Simulation summary

| Formula | Space group | System | Method | Remark | Result | expt. |
|---|---|---|---|---|---|---|
| InYSe2 | Cccm | - | DFT-PBEsol | - | mean density of states in a window of roughly ±0.2 eV centred on EF 0.366 states/eV per atom | - |
| Ti2Cu2GeSiSb2 | #115 | - | r²SCAN+SOC | - | atomic volume 17 A^3/atom | - |
| YTiNO2 | #24 | - | MN15-L | - | electron effective mass m* 0.75 m₀ | - |
| CaHgGe | Pnma | - | DFT-r2SCAN | - | formation energy from the elements -0.5 eV per atom | - |
| Ag2ZnSiSSe3 | #8 | - | B3LYP | - | computed Eg^dir 2.234 eV | - |
| AuNi4In | #65 | - | DFT-PBEsol | - | atomic volume 13 A^3/atom | - |
| CuBi2O6 | #5 | - | DFT-r2SCAN | - | mass per unit volume 8.263 g/cm^3; average nearest-neighbor distance ⟨dNN⟩ 1.983 Å; lattice parameter along the a axis 10.95 Å; cell parameter along the b axis 4.014 Å; unit cell dimension c 5.707 Å; β (conventional cell) 112.3 ° | - |
| Cu2C2N2SeS | #6 | - | DFT-r2SCAN | doubtful: it includes the strain energy of another functional's geometry | formation energy from the elements 0.2 eV per atom | - |
| AuBe5-type LuCu5 | - | at the lattice parameters of UCu5 | DFT-r2SCAN | - | lowest ω_opt(Γ) (< 0 if imaginary) 95.85 cm-1 | - |
| TaNbWMo | #129 | - | HSE12s | doubtful: it includes the strain energy of another functional's geometry | configurational energy (F-43m ordering taken as zero) -4.718 meV atom⁻¹ | - |
| Mg3Hg3Se5Te | #12 | - | MACE-MPA-0 (machine-learned potential) | - | atomic volume 24 A^3/atom | - |
| V3Se2Te4 | #187 | - | rVV10 | - | highest spin magnetic moment among all atomic sites 1.125 μB | - |
| AuTlI4 | #12 | - | DFT-PBEsol | - | onset of the high-absorption region (α ≥ 10/μm) 1.069 eV; optical reflectivity at a wavelength of 589 nm 25.81 %; 589 nm refractive index 1.971; k (589 nm) 1.341; 193 nm refractive index 1.281; k (193 nm) 1.310 | - |
| MnTe | #194 | - | DFT-PBEsol | doubtful | mean density of states in a window of roughly ±0.2 eV centred on EF 0.365 states/eV per atom | - |
| BiSbO4 | Cmmm | - | DFT (LDA) | - | atomic volume 14 A^3/atom | BiSbO4 (C2/c): volume = 12.86 Å³/atom (293 K, diffraction) |
| Fe5PtPdNi | #38 | - | GAM | - | net spin moment 2.0 μB per atom | - |
| Co7In | Fm-3m | at 7.5 GPa | MN15-L | - | computed energy band gap 0.0 eV | - |
| ReSSe | #186 | - | rev-vdW-DF2 | - | mean density of states in a window of roughly ±0.2 eV centred on EF 0.759 states/eV per atom | - |
| HP1-SiS2 | - | [001] axis strained uniaxially by -1.2% | vdW-DF-C09 | - | computed Eg^dir 2.747 eV | - |
| HfWO4 | P-421m | - | PBEsol+SOC | - | computed energy band gap 0.0 eV | - |
| C8H32N4O16P4 | I-4 | at 4 GPa | rVV10 | - | electron effective mass m* 1.16 m₀ | - |
| HgZnSeTe | R3m | - | DFT-PBEsol | - | c44 16.46 GPa; ν (Hill average) 0.336; longitudinal sound velocity vl (polycrystalline) 3.314 km/s; transverse elastic wave velocity in the polycrystal 1.648 km/s; elastic-constant Debye temperature TD 180.6 K | - |
| MnPt2Pd8 | C2/m | spins alternating (001) planes | DFT-PBEsol | - | atomic volume 15 A^3/atom | - |
| Cd2Hg3S2Se3 | Cm | - | DFT-r2SCAN | - | lattice parameter along the a axis 14.23 Å; cell parameter along the b axis 4.296 Å; unit cell dimension c 10.50 Å; mass per unit volume 6.709 g/cm^3; average nearest-neighbor distance ⟨dNN⟩ 2.599 Å; β (conventional cell) 119.6 ° | - |
| C4H5BrClN3 | P-1 | at 1.5 GPa | HISS | - | computed energy band gap 3.7 eV | - |
| Ta4Co3Ir3Al6 | #5 | - | MS-B86bl | - | mean density of states in a window of roughly ±0.4 eV centred on EF 0.627 states/eV per atom; spin polarisation near the Fermi level -9.72 %; highest spin magnetic moment among all atomic sites 1.521 μB | - |
| La3YSc2O9 | #156 | at the lattice parameters of La3YLu2O9 | DFT-HSE06 | - | electron effective mass m* 1.24 m₀ | - |
| Cs2ScBr5 | #123 | at the lattice parameters of Cs2ScCl5 | DFT-r2SCAN | - | K0 24 GPa | - |
| C6H10N4O | #2 | at 0.5 GPa | HSE06+D3 | - | maximum distance from N to its first-shell neighbors 1.162 Å; relative volume change -4.255 % | - |
| Li4SiGeS6 | #1 | - | DFT-PBEsol | - | atomic volume 20 A^3/atom | - |
| C5FeO5 | #15 | at 3 GPa | M06-SX | - | computed energy band gap 5.1 eV | - |
| C2H6N4Se2 | P21/c | at 4.5 GPa | rVV10 | - | electron effective mass m* 1.63 m₀ | - |